Compound	Space group	System	experimental value	Method	Remark	Result
MnRu2Bi	Fm-3m, no. 225	-	-	optB86b-vdW+SOC	-	net magnetic moment μ 1.01 μ_B/atom
Ba2HfPtO6	Fm-3m, no. 225	-	-	DFT-r2SCAN	doubtful	hole effective mass m_h* harmonically averaged over directions 2.021 mₑ
delta′-NbN	P63/mmc	at 5 GPa	NbN (hexagonal epsilon-NbN, P63/mmc) at ambient pressure: bulk modulus = 360 GPa (powder, synchrotron XRD in diamond-anvil cell)	DFT-PBEsol	-	compression modulus 364 GPa
Mg2HfO4	C2/m	-	-	TM	-	formation energy per atom -3.07 eV atom⁻¹
YZnAsO	R-3m	-	-	PBEsol+U	-	hole effective mass m_h* harmonically averaged over directions 0.306 mₑ
Ga2O3	Pbcn	+1% uniaxial strain along [001]	unstrained Ga2O3 (β, C2/m): smallest direct gap = 4.9 eV (ARPES)	evGW0@PBEsol	-	calculated smallest direct gap 4.618 eV
BSi2As	I-42d	+1.5% biaxial strain in the (001) plane	-	r2SCAN+D3(BJ)	-	volume 16.3 Å³ per atom
CdHg5Te6	P3m1, no. 156	-	-	DFT-r2SCAN	without LO-TO splitting	highest phonon wavenumber at q = 0 (without LO–TO splitting) 146 1/cm
La6InAgZn4	I4/mmm, no. 139	-	-	PET-OMat-S (machine-learned potential)	-	wavenumber of the lowest-lying optical phonon at the Brillouin zone centre (negative if imaginary) 27.94 1/cm
ZrSe	Pnma	on the lattice of TiSe	-	HSE12	-	electronic density of states near the Fermi level (within about 0.4 eV) 0.231 states/eV per atom
elpasolite Cs2NaYF6	Fm-3m	-	-	GLLB-SC	-	calculated smallest direct gap 12.79 eV
CuNO3	R-3c, no. 167	-	-	SevenNet-l3i5 (machine-learned potential)	-	wavenumber of the lowest-lying optical phonon at the Brillouin zone centre (negative if imaginary) -56.42 1/cm
Cd2Be2SSe3	P3m1, no. 156	-	-	GW (G0W0@HSE06)	-	calculated smallest direct gap 2.555 eV
SbTe5	P2/m, no. 10	-	-	DFT-PBEsol	-	wavenumber of the lowest-lying optical phonon at the Brillouin zone centre (negative if imaginary) 20.19 1/cm
HfZr2Cu	P4/mmm, no. 123	on the lattice of HfZr2Ag	-	DFT-PBEsol	-	electronic density of states near the Fermi level (within about 0.2 eV) 0.806 states/eV per atom; Fermi velocity averaged over the Fermi surface 2.588 10⁵ m/s; product of resistivity and electron mean free path, averaged over directions 22.22 10⁻¹⁶ Ω m²; product of resistivity and electron mean free path in the ab plane 19.83 10⁻¹⁶ Ω m²
CaBi2ZrO6	R-3	-	-	SG4	without LO-TO splitting	highest phonon wavenumber at q = 0 (without LO–TO splitting) 650 1/cm
monoclinic ZrO2	P21/c	-	volume = 11.73 Å³/atom (298 K, diffraction)	PET-OMAD-S (machine-learned potential)	-	volume 11.6 Å³ per atom
Ti8Mo2NiPt	I4/mmm	-0.75% biaxial strain in the (100) plane	-	DFT-r2SCAN	-	electronic density of states near the Fermi level (within about 0.4 eV) 1.248 states/eV per atom; total energy per atom referenced to zero strain 1.174 meV/atom; direction-averaged in-plane stress σ_ip (positive for tension) -1.486 GPa
ZrSnO4	Cmmm	-	-	DFT-PBEsol	-	calculated smallest direct gap 2.120 eV
B2Cl3I3	Pm, no. 6	-	-	GW (G0W0@HSE06)	-	calculated smallest direct gap 6.415 eV
BaSrAsI	R3m, no. 160	+1.6% biaxial strain in the (11-20) plane	-	DFT-PBEsol	without LO-TO splitting	highest phonon wavenumber at q = 0 (without LO–TO splitting) 146 1/cm
Ag2LaAs2	P-3m1, no. 164	-	-	DFT-HSE06	-	calculated bandgap energy 0.00 eV
BaMgZn2Ga2	P-3m1, no. 164	-	-	r2SCAN+SOC	-	volume 22.1 Å³ per atom
MoB3	R-3m, no. 166	-	-	r2SCAN+rVV10	doubtful: it includes the strain energy of another functional's geometry	formation energy per atom -0.33 eV atom⁻¹